In the lab, unstrained SiO2 (P3221) shows a volume of 12.56 Å³/atom (diffraction). According to PET-OMat-S (machine-learned potential), alpha-quartz SiO2 (P3_121, no. 152) (+0.75% biaxial strain in the (0001) plane) has a volume of 13.5 Å³ per atom.
According to MACE-MPA-0 (machine-learned potential), AlSc3O6 (Cm, no. 8) (remark: without LO-TO splitting) has a highest zone-center phonon of 674 cm⁻¹.
When unstrained AlAs (zincblende, F-43m) is measured, the density is 3.7 g/cm³ (298 K). According to PBEsol, WZ AlAs (+3% biaxial strain in the (0001) plane) has a lattice constant a of 4.128 Å, a lattice constant c of 6.496 Å, a density of 3.530 g/cm³, a mean distance to the nearest neighbour of 2.475 Å, a shortest distance from Al to its first shell of neighbours of 2.475 Å and a longest distance from Al to its first shell of neighbours of 2.506 Å.
At the r2SCAN level, Mg4CdO5 (I-4m2, no. 119) shows a density of 3.801 g/cm³, a mean distance to the nearest neighbour of 1.997 Å, a lattice constant a of 3.285 Å, a lattice constant c of 23.44 Å and a mean distance from the Mg site to its 4 nearest neighbours of 1.978 Å.
At the PBE level, SnHfO4 (Cmmm, no. 65) (+0.8% biaxial strain in the (100) plane) shows a lowest optical phonon at the zone centre (negative if imaginary) of 117.0 cm⁻¹ and a mean electronic relative permittivity of 4.573.
At the PBE level, Li3Fe3NbO8 (R-3m) (+0.75% uniaxial strain along [0001]) shows a magnetic moment of 0.93 μB per atom.
According to PBEsol, AlIn4Y3N8 (C222, no. 21) (+4.5% uniaxial strain along [100], other dimensions held) has an energy relative to the unstrained cell of 21.24 meV/atom and a uniaxial stress, positive in tension of 11.40 GPa.
Experiment gives unstrained NiFe (P4/mmm) a volume of 11.49 Å³/atom (diffraction). According to EAM (force field), NiFe (Fmmm) (+1% uniaxial strain along [100]) has a volume of 11.3 Å³ per atom.
In experiments on NbYO4 (C2/c) at ambient pressure, the density is 5.52 g/cm³. According to r2SCAN, NbYO4 (P-4m2, no. 115) (at 10 GPa) has a lattice constant a of 3.526 Å, a lattice constant c of 5.266 Å, a density of 6.235 g/cm³, a mean distance to the nearest neighbour of 2.086 Å, a shortest distance from Nb to its first shell of neighbours of 2.013 Å and a longest distance from Nb to its first shell of neighbours of 2.013 Å.
According to r2SCAN+D3(BJ), CdMgPI (P3m1, no. 156) (-1% biaxial strain in the (0001) plane) has a volume of 30.3 Å³ per atom.
According to RPBE, a sheet of SnHfSe2Te2 (remark: doubtful) has a work function of 5.29 eV.
At the LDA level, Ba2ZrTiO6 (Fm-3m) shows a formation energy of -3.62 eV per atom.
According to PBEsol, Al3TaLaSr3O12 (Amm2, no. 38) has a volume of 11.4 Å³ per atom.
According to r2SCAN, SiGe3O8 (C2, no. 5) has a volume of 14.5 Å³ per atom.
According to TPSS, shandite Pb2Ni3S2 (+1% biaxial strain in the (0001) plane) has a calculated band gap of 0.00 eV.
At the r2SCAN level, double perovskite LiSr2ReO6 (Fm-3m) shows a Poisson's ratio (Hill average) of 0.259, a longitudinal speed of sound in a polycrystal of 5.391 km/s, a transverse speed of sound in a polycrystal of 3.073 km/s and an elastic Debye temperature of 443.2 K.